Al13Os4 (space group C2/m); GGA-PBEsol; distance from aluminum to the closest atom in its first coordination shell: 2.466 Å; maximum distance from Al to its first-shell neighbors: 3.311 Å
Fe6CoPt (space group P4/mmm, no. 123); GGA-PBE; magnetic moment per atom: 2.26 Bohr magnetons per atom
MnCr2As2O10 (space group Fddd, no. 70); PBE+U; largest local spin magnetic moment μ_spin: 4.680 μB
NaFeHf2O6 (space group I-42m, no. 121); GGA-PBEsol (remark: not the ground state; doubtful: the gap is so narrow that the bands may be inverted); hole effective mass (harmonic mean over directions): 0.850 mₑ
GeSSe, two-dimensional structure; GGA-PBE (remark: doubtful); electron affinity: 5.93 eV
Lu2AsPO8 (space group I-4m2, no. 119); SevenNet-0+D3(BJ) (machine-learned potential) (remark: without LO-TO splitting); top zone-centre optical mode: 1004 1/cm
Al2PAs (space group R3m, no. 160), biaxially strained by +1% in the (0001) plane; SevenNet-l3i5 (machine-learned potential); volume per atom: 22.3 Å^3/atom
Ba2RuTaO6 (space group Fm-3m, no. 225), +3% axial strain along [001] at fixed cross-section; GGA-PBEsol; magnetic moment per atom: 0.10 Bohr magnetons per atom
PdNi3In2 (space group P-6m2, no. 187); GGA-PBEsol; formation energy: -0.10 eV atom⁻¹
Mg2EuPd3In (space group Pmmn, no. 59); PBE+U; lattice constant a: 4.524 Å; cell parameter along the b axis: 7.616 Å; lattice parameter c: 8.662 Å
YNb (space group Pm-3m, no. 221); GGA-PBEsol; volume per atom: 22.3 Å^3/atom
TiZrO4 (space group I-4m2, no. 119), using the HfZrO4 cell parameters; GGA-PBE; wavenumber of the lowest-lying optical phonon at the Brillouin zone centre (negative if imaginary): -279.1 1/cm; ⟨ε∞⟩: 5.734
ilmenite-type zinc metastannate; revPBE+D3(BJ); calculated electronic band gap: 1.49 eV [experiment: band gap = 3.7 eV (powder, optical absorption)]
ZrCl4 (zirconium tetrachloride) (space group P2/c, no. 13); PBE+D3(BJ); calculated smallest valence-to-conduction band gap at the same k-point: 3.607 eV
Lu3GaO6 (space group R3, no. 146); GGA-PBE; me*: 0.38 mₑ
LiCu3O2 (space group R-3m, no. 166); GGA-PBEsol; Voigt–Reuss–Hill shear modulus: 8.62 GPa; isotropic Young's modulus in the Voigt–Reuss–Hill (VRH) scheme: 25.12 GPa; elastic stiffness constant C11: 109.8 GPa; elastic stiffness constant C12: 97.70 GPa; elastic stiffness constant C13: 83.59 GPa
SnGe (space group R3m, no. 160), biaxially strained by +1.6% in the (0001) plane; GGA-PBEsol; DOS within ~0.2 eV of EF: 0.121 states/eV per atom; strain energy: 4.294 meV atom⁻¹; mean in-plane stress σ∥ (positive = tensile): 1.586 GPa
baddeleyite-type titanium dioxide (space group P21/c, no. 14); MACE-MPA-0 (machine-learned potential); volume per atom: 10.0 Å^3/atom [experiment: volume = 8.68 Å³/atom (diffraction)]
Mg3MnGe2O8 (space group P21/c); PBE+U; formation energy: -2.57 eV atom⁻¹
ScAlN2 (space group R-3m, no. 166), R-3m ordered phase, 38% dissimilar pairs; GGA-PBEsol; volume per atom: 9.7 Å^3/atom
MnCo4Ni3 (space group P-4m2, no. 115), +2% uniaxial strain parallel to [001]; GGA-PBE; mean transverse normal strain: -0.694 %
GeSi2O6 (space group C222, no. 21), biaxially strained by +0.5% in the (001) plane; LDA; strain energy: 0.184 meV atom⁻¹; mean in-plane stress σ∥ (positive = tensile): 0.564 GPa
CdZnO2 (space group P-4m2, no. 115); MACE-MPA-0 (machine-learned potential); bulk modulus: 109 GPa
Cu2In2S3Se (space group C2, no. 5); PBE+D3 (remark: doubtful: the gap is so narrow that the bands may be crossed or inverted); calculated electronic band gap: 0.04 eV [experiment: CuInSe0.5S1.5 (alloy, I-42d): band gap = 1.33 eV (film, 295 K, optical transmission)]